DFT results

Compound  Space group  System  Theory  Remark  Average volume per atom [Å³ per atom]  measured
NiCuAl  Imm2  -  optPBE-vdW  -  12.3  -
Pb3SeTe2  Immm  -  r2SCAN  -  33.1  -
rhombohedral GaAl3P2Bi2  R3m  (0001) plane strained biaxially by -1.5%  PBEsol+D3(BJ)  -  24.3  -
cubic RuPtGaAl  F-43m  -  HSE06  -  13.7  -
monoclinic SnSb2O6  C2/c  -  MACE-MPA-0 (machine-learned potential)  -  13.6  -
Pt5Pb3  Cmmm  -  PET-OMat-S (machine-learned potential)  doubtful: it relaxed to a cell whose proportions differ from the given one's by over 8%  19.4  -
tetragonal AgCuCdSnSe4  I-4  -  r2SCAN  -  26.2  -
rhombohedral TaNbMo2C3  R3m  -  SOGGA  -  11.5  -
HfSiCSn  R3m  -  HSE06  -  18.7  -
cubic VTlF3  Pm-3m  -  TPSSh  -  14.7  -
NbIn2  P4/mmm  -  PET-MAD-S 1.6 (machine-learned potential)  -  21.8  -
ε-bismuth oxide  -  (100) plane strained biaxially by +1.5%  r2SCAN  -  18.4  unstrained Bi2O3 (Pccn): volume = 17.62 Å³/atom (293 K, diffraction)
MgRh5  R32  +1.2% biaxial strain in the (0001) plane  HSE12s  -  13.9  -
tetragonal barium orthosilicate  I4/mmm  -  PBEsol  -  13.7  Ba2SiO4 (Pnma): volume = 15.84 Å³/atom (diffraction)
orthorhombic ScHfRu2  Immm  -  HSE06  -  16.4  -
HfSe5  Cmcm  -  r2SCAN+D3(BJ)  -  26.0  -